Calculated properties

PBEsol0 predicts that neutral V_K in potassium palladium hydride KPdH (space group Cmcm) (36-atom cell) (remark: doubtful: the run may have ended in a false, metastable or unconverged electronic or spin state) has a calculated widest gap near the Fermi level of 1.338 eV, a net spin moment of the cell of 0.999 μB and a largest spin moment on one atom of 0.146 μB.
HSE06 gives SrNi2TeO6 (space group R3) a calculated widest gap near the Fermi level of 3.559 eV, a calculated gap between filled and empty levels of 3.559 eV and a largest spin moment on one atom of 1.702 μB.
GGA-PBEsol predicts that substitutional vanadium on the Si site in Lu2Si2O7 (space group C2/m) (1 in 6) (remark: doubtful) has a calculated widest gap near the Fermi level of 3.168 eV. In the lab, undoped Lu2Si2O7 (C2/m) shows an optical gap of 7.15 eV (10 K, exciton peak in synchrotron VUV luminescence excitation).
HSE06 predicts that a neutral As vacancy (site 1 of 4) in Ga5Al2As7 (space group I-4m2) (28-atom cell) has a calculated widest gap near the Fermi level of 0.394 eV and a calculated gap between filled and empty levels of 0.000 eV.
HSE12 gives ordered Rb0.5K0.5LiSe (space group P4mm) a calculated widest gap near the Fermi level of 3.651 eV and a calculated gap between filled and empty levels of 3.651 eV.
r²SCAN predicts that Hg_Cd (next to 2 S and 2 Se) in ordered Cd0.75Zn0.25S0.75Se0.25 (space group Amm2) (1 in 12) has a calculated widest gap near the Fermi level of 1.140 eV and a calculated gap between filled and empty levels of 1.140 eV.
r²SCAN gives GeSi11 (space group C222) a calculated widest gap near the Fermi level of 0.748 eV and a calculated gap between filled and empty levels of 0.748 eV.
rVV10 gives trigonal Se (space group P3_121) a calculated widest gap near the Fermi level of 0.560 eV and a calculated gap between filled and empty levels of 0.560 eV. As measured, Se (P3121) has a band gap of 1.74 eV.
HSEsol predicts that Pb_Ga in ordered AgGaS1.5Te0.5 (space group C2) (1 in 8) has a calculated widest gap near the Fermi level of 0.770 eV, a calculated gap between filled and empty levels of 0.367 eV, a net spin moment of the cell of 1 μB and a largest spin moment on one atom of 0.156 μB.
DD-PBE0 predicts that NaY2AgSe4 (space group P2/m) has a calculated widest gap near the Fermi level of 2.536 eV and a calculated gap between filled and empty levels of 2.536 eV.
N12-SX gives Ge3N4 (space group I4_1/amd) a calculated widest gap near the Fermi level of 3.601 eV and a calculated gap between filled and empty levels of 3.601 eV.
HSE06 predicts that Pb6S2Se3Te (space group P-1) has a calculated widest gap near the Fermi level of 0.727 eV and a calculated gap between filled and empty levels of 0.727 eV.
M08-HX gives S substituting for O in PbO2 (space group Pnnm) (1 in 16) a calculated widest gap near the Fermi level of 2.443 eV and a calculated gap between filled and empty levels of 2.443 eV. In experiments on undoped PbO2 (β, P42/mnm), the optical gap is 1.7 eV.
r2SCANh predicts that TiSiC2 (space group P3m1) has a calculated widest gap near the Fermi level of 1.708 eV and a calculated gap between filled and empty levels of 1.708 eV.
GW (G0W0 from r2SCAN) gives Te_S in BaMgS2O8 (space group R-3) (1 in 8) a calculated widest gap near the Fermi level of 6.930 eV and a calculated gap between filled and empty levels of 6.930 eV.
HSE06 gives a neutral H interstitial in RaB2PbO6 (space group R-3) (40-atom cell) a calculated widest gap near the Fermi level of 3.374 eV, a calculated gap between filled and empty levels of 3.374 eV and a net spin moment of the cell of 1 μB.
HSE06 predicts that In_Pt (next to 3 S and 3 Se) in a sheet of VPt3S4Se4 (1 in 9) has a calculated widest gap near the Fermi level of 0.693 eV, a calculated gap between filled and empty levels of 0.693 eV, a net spin moment of the cell of 2 μB and a largest spin moment on one atom of 1.179 μB.
DD-r2SCANH predicts that ordered W0.25Mo0.75Se2 (space group P-6m2) has a calculated widest gap near the Fermi level of 1.333 eV and a calculated gap between filled and empty levels of 1.333 eV.
HSE06 predicts that P_O (site 4 of 4) in CaGe2O5 (space group Pbam) (1 in 20) has a calculated widest gap near the Fermi level of 1.784 eV, a calculated gap between filled and empty levels of 1.784 eV, a net spin moment of the cell of 1 μB and a largest spin moment on one atom of 0.428 μB.
HSE06 gives Pb3Cd3S5Se (space group P1) a calculated widest gap near the Fermi level of 1.541 eV and a calculated gap between filled and empty levels of 1.541 eV.
HSE06 gives Ru substituting for Zn in LiNbO3-type ZnTiO3 (space group R3c) (1 in 8) a calculated widest gap near the Fermi level of 2.763 eV and a calculated gap between filled and empty levels of 2.763 eV. Experimentally, undoped ZnTiO3 (R-3) has a band gap of 3.1 eV.
GGA-PBEsol predicts that a neutral Te-on-Se antisite in SnGeSeTe (space group R3m) (28-atom cell) has a calculated widest gap near the Fermi level of 0.201 eV and a calculated gap between filled and empty levels of 0.201 eV.
AM05 gives ordered Ge0.5Si0.5O2 (space group Pmmm) a calculated widest gap near the Fermi level of 3.206 eV and a calculated gap between filled and empty levels of 3.206 eV.
HSE06+D3(BJ) gives Se substituting for I (site 1 of 2) in S4O15I2 (space group P1) (25% Se) (remark: doubtful) a calculated widest gap near the Fermi level of 2.098 eV.
HSE06 gives Pb_Na (site 1 of 2) in sodium magnesium tin selenide Na2MgSnSe4 (space group I-4) (1 in 8) a calculated widest gap near the Fermi level of 1.942 eV and a calculated gap between filled and empty levels of 0.000 eV.
HSE06 gives C_P (site 1 of 2) in ordered AlP0.4As0.4Sb0.2 (space group R3m) (1 in 8) (remark: doubtful) a calculated widest gap near the Fermi level of 0.661 eV, a net spin moment of the cell of 0.000 μB and a largest spin moment on one atom of 0.000 μB.
vdW-DF-cx gives W2MoTe6 (space group P-6m2) a calculated widest gap near the Fermi level of 0.913 eV and a calculated gap between filled and empty levels of 0.913 eV.
HSE06 predicts that Cd_In in indium niobium oxide InNbO4 (space group C2/m) (1 in 6) (remark: doubtful: the run may have ended in a false, metastable or unconverged electronic or spin state) has a calculated widest gap near the Fermi level of 4.892 eV and a calculated gap between filled and empty levels of 0.000 eV.
B1WC gives Si2CN4 (space group Pc) a calculated widest gap near the Fermi level of 5.679 eV and a calculated gap between filled and empty levels of 5.679 eV.
LDA predicts that Ge substituting for Ga in Ga2Al4AsSb5 (space group Pmm2) (1 in 8) has a calculated widest gap near the Fermi level of 0.253 eV and a calculated gap between filled and empty levels of 0.000 eV.
HSE06 predicts that Cr_Cu in H2CuSe2O6 (space group P2_1/c) (1 in 4) (remark: not the ground state) has a calculated widest gap near the Fermi level of 2.107 eV, a calculated gap between filled and empty levels of 0.069 eV, a net spin moment of the cell of 5 μB and a largest spin moment on one atom of 2.589 μB.
r²SCAN predicts that neutral V_Se in CaFeOSe (space group P2_1) (32-atom cell) has a calculated widest gap near the Fermi level of 1.203 eV and a calculated gap between filled and empty levels of 1.203 eV. Measurements on undoped CaFeOSe (orthorhombic layered, corner-shared FeSe2O2 tetrahedra, Pnma) find a band gap of 1.83 eV (single crystal, 300 K, single-crystal optical absorption).